Calculated properties

DFT (LDA) run on SiO2 in I-42d, at 6 GPa finished: calculated smallest direct gap = 6.777 eV [observed: SiO2 (P42/mnm) at ambient pressure: optical gap = 8.75 eV (single crystal, 290 K, optical absorption threshold)]
mBEEF run on In2BSbAs2 in Imm2 finished: density of states within about 0.2 eV of the Fermi level = 0.096 states/eV per atom
r2SCAN+D3(BJ) run on In₆Te₂Se₃S in #156 finished: hole mass (harmonic mean over directions) = 0.230 m_e, shear modulus (Hill average) = 14.67 GPa, Young's modulus (Hill average) = 36.94 GPa, elastic constant C11 = 66.90 GPa, elastic constant C12 = 20.93 GPa
SOGGA run on sodium hexafluoroiridate(IV) in #162, at 2.5 GPa finished: calculated band gap = 0.0 eV
r2SCAN+D3(BJ) run on WMoNb₂Se₈ in #6 finished: lattice constant a = 5.863 Å, lattice constant b = 3.383 Å, lattice constant c = 12.94 Å, density = 7.184 g/cm³, mean distance to the nearest neighbour = 2.557 Å, β of the conventional cell = 98.66 °
DFT (r2SCAN) run on TaYMgPbO₆ in #216 (remark: doubtful) finished: hole mass (harmonic mean over directions) = 1.338 m_e
rVV10 run on C6H6S6 in P21/c finished: hole mass (harmonic mean over directions) = 3.497 m_e
rev-vdW-DF2 run on Cd₄SnSSe₄ in #160 finished: density of states within about 0.2 eV of the Fermi level = 0.118 states/eV per atom
DFT (r2SCAN) run on indium bismuthide in #129, -2.4% equibiaxial strain in (100) finished: volume = 31 Å³ per atom [observed: unstrained InBi (P4/nmm): volume = 29.88 Å³/atom (diffraction)]
rMS-RPBEl run on PbCs₂Te₂ in #72 finished: calculated band gap = 1.8 eV
PET-OMat-S (machine-learned potential) run on Sc8SnSi3N2 in Amm2 finished: volume = 19 Å³ per atom
optPBE-vdW run on W₃TaSe₈ in #25 finished: density of states within about 0.4 eV of the Fermi level = 0.317 states/eV per atom
DFT (r2SCAN) run on CuCo₃NbTa in #160 (remark: doubtful: a missing or small moment may come from starting with too little spin, or none) finished: lattice constant a = 4.789 Å, lattice constant c = 11.44 Å, density = 11.28 g/cm³, mean distance to the nearest neighbour = 2.483 Å
OFR2 run on NbTaIn₂O₈ in #3 finished: median energy of the optical transitions = 7.013 eV
DFT-PBEsol run on Pb₂HfMgO₆ in #216 finished: formation energy = -1.7 eV per atom
DFT-PBEsol run on RuPu in #221 (remark: doubtful) finished: net magnetic moment = 2.1 μB per atom